* MgO [P42/mnm]: TM V/N 12.4 Å³/atom; vs expt.: MgO (Fm-3m): volume 9.33 Å³/atom (298 K, diffraction)
* LiNO3 [R-3c]: SevenNet-l3i5 (machine-learned potential) enthalpy of formation -0.98 eV atom⁻¹; vs expt.: formation enthalpy -482.9 kJ/mol (298.15 K, National Bureau of Standards evaluation of thermochemical measurements)